Calculated properties

## Ge3Si3N8 in Pm, -1% biaxial strain in the (001) plane
PBE results
first-shell Si bond distance (max.): 1.776 angstrom
lattice strain Δd/d_0 of the (001) planes: 0.778 %

## trigonal InAlP2 in P3m1
CHGNet 0.3.0 (machine-learned potential) results
elastic modulus C11: 88.15 GPa
elastic modulus C12: 63.84 GPa
elastic modulus C13: 52.72 GPa
elastic modulus C33: 70.82 GPa
elastic modulus C44: -27.34 GPa

## SiO2 in C2
PBEsol results
CBM effective mass: 0.54 m₀
experiment: SiO2 (amorphous): electron mass 0.5 m_e (film, tunnelling effective mass, thermally grown thin oxide, Fowler-Nordheim tunnelling)

## monoclinic La3YO6 in Pm, biaxial ε_∥ = -0.5%, (001) plane
SCAN results
remark: doubtful
hole effective mass m_h* harmonically averaged over directions: 1.760 m₀

## WMoO6, 2D sheet, uniaxially strained in-plane by +2%, normal to a shortest lattice vector, remaining dimensions unchanged
HSE06@PBE results
calculated smallest direct gap: 4.280 eV

## B2 CoGa, biaxial ε_∥ = +1%, (110) plane
SevenNet-0 (machine-learned potential) results
frequency of the lowest Γ-point optical mode (negative values denote imaginary frequencies): 174.1 cm^-1

## tetragonal Zn2AsH in P4/mmm
PBEsol results
calculated E_gap: 0.0 eV

## Ir in Im-3m
PET-OMat-S (machine-learned potential) results
mean atomic volume: 15 Å^3/atom
experiment: Ir (Fm-3m): volume 14.15 Å³/atom (diffraction)